Calculated properties

cubic plutonium monobismuthide (PuBi) (Fm-3m); PBEsol (remark: not the ground state); density of states N(E) averaged over approximately EF ± 0.4 eV 3.832 states/eV per atom; spin polarisation near the Fermi level 92.45 %; largest local magnetic moment (spin contribution) 4.944 μB [experiment: ordered moment 0.5 μB (for Pu)]
tetragonal BaMg6Al2 (P4/mmm), tin substituting for magnesium (Sn_Mg) (12-fold site), 1 out of 48; r²SCAN; density of states N(E) averaged over approximately EF ± 0.4 eV 0.401 states/eV per atom
hexagonal HfTa3C2 (P6_3/mmc), neutral interstitial oxygen atom (O_i), 48-atom supercell; HSE06; density of states N(E) averaged over approximately EF ± 0.4 eV 0.403 states/eV per atom
Ba2YCu4O8 (Cmmm), Li substituting for Cu (site 1 of 2), 12.5% Li; HSE12s; density of states N(E) averaged over approximately EF ± 0.4 eV 0.129 states/eV per atom
moncheite (platinum ditelluride), cadmium substituting for platinum (Cd_Pt), 1 out of 9; MVS; density of states N(E) averaged over approximately EF ± 0.4 eV 0.327 states/eV per atom
monoclinic Ag7AuCuSn2 (Cm); r²SCAN; density of states N(E) averaged over approximately EF ± 0.4 eV 0.276 states/eV per atom
IrAl3 (#194), substitutional bismuth impurity at the iridium site, 5.56% Bi; PBEsol; density of states N(E) averaged over approximately EF ± 0.4 eV 0.247 states/eV per atom
hexagonal TiPtSi (P6_3mc); r²SCAN; density of states N(E) averaged over approximately EF ± 0.4 eV 0.380 states/eV per atom
CaScAu4Al2 (R-3m); rev-vdW-DF2; density of states N(E) averaged over approximately EF ± 0.4 eV 0.409 states/eV per atom
cubic HfRhCuAl (F-43m), zirconium substituting for hafnium (Zr_Hf), 1 out of 8; r²SCAN; density of states N(E) averaged over approximately EF ± 0.4 eV 0.540 states/eV per atom
trigonal LaGeI (P-3m1), neutral interstitial oxygen atom (O_i), 24-atom supercell; HISS; density of states N(E) averaged over approximately EF ± 0.4 eV 0.177 states/eV per atom
tetragonal UBiTe (P4/nmm), neutral antisite bismuth on the uranium sublattice (Bi_U), 24-atom supercell; PBEsol; density of states N(E) averaged over approximately EF ± 0.4 eV 2.041 states/eV per atom; spin polarisation near the Fermi level 84.61 %; M_tot per cell 18.09 μB; largest local magnetic moment (spin contribution) 2.410 μB
triclinic Mg10Zn2Sc (P-1), distant pair; r²SCAN; density of states N(E) averaged over approximately EF ± 0.4 eV 0.386 states/eV per atom; defect–defect interaction energy (negative if attractive) -0.071 eV
monoclinic Ti5Nb3C4 (Cm), neutral interstitial boron atom (B_i), 24-atom supercell; MS-PBEl; density of states N(E) averaged over approximately EF ± 0.4 eV 0.524 states/eV per atom
rhombohedral ScIn3C2S2 (R-3m); r²SCAN; density of states N(E) averaged over approximately EF ± 0.4 eV 0.213 states/eV per atom; ΔE_mix vs. R-3m Sc2CS and R-3m In2CS 21.69 meV/atom
monoclinic AuCu7Sn8 (P2/m), neutral interstitial hydrogen atom (H_i), 32-atom supercell; AM05; density of states N(E) averaged over approximately EF ± 0.4 eV 0.330 states/eV per atom
hexagonal Sc3C2Sb (P6_3/mmc), niobium substituting for scandium (Nb_Sc) (3-fold site), 1 out of 18; r²SCAN (remark: doubtful: the cells may differ in a second way, such as a distortion that only some of them made, so their differences needn't come from the stated change); density of states N(E) averaged over approximately EF ± 0.4 eV 0.320 states/eV per atom
tetragonal MnFeNi6 (P4/mmm); EV93; density of states N(E) averaged over approximately EF ± 0.4 eV 0.703 states/eV per atom; spin polarisation near the Fermi level -32.43 %; largest local magnetic moment (spin contribution) 3.365 μB
orthorhombic La5Ge2Te (Fmmm), tin substituting for germanium (Sn_Ge) (site 2 of 2), 1 out of 8; r²SCAN; density of states N(E) averaged over approximately EF ± 0.4 eV 1.077 states/eV per atom
monoclinic Cu2HgGeSe2Te2 (C2); BEEF-vdW; density of states N(E) averaged over approximately EF ± 0.4 eV 0.146 states/eV per atom
Ti5C3P2 (R-3m); HSE12; density of states N(E) averaged over approximately EF ± 0.4 eV 0.289 states/eV per atom
tetragonal CoFePd3Ni3 (P4mm); PBEsol; density of states N(E) averaged over approximately EF ± 0.4 eV 1.224 states/eV per atom; spin polarisation near the Fermi level -67.03 %; largest local magnetic moment (spin contribution) 3.040 μB
tetragonal Mo5CuAl2 (P-4m2), neutral aluminum vacancy (V_Al), 32-atom supercell; PBEsol; density of states N(E) averaged over approximately EF ± 0.4 eV 0.674 states/eV per atom
orthorhombic MgZr3N (Pmmm), neutral antisite magnesium on the zirconium sublattice (Mg_Zr) (site 2 of 2), 30-atom supercell; HSE06; density of states N(E) averaged over approximately EF ± 0.4 eV 0.455 states/eV per atom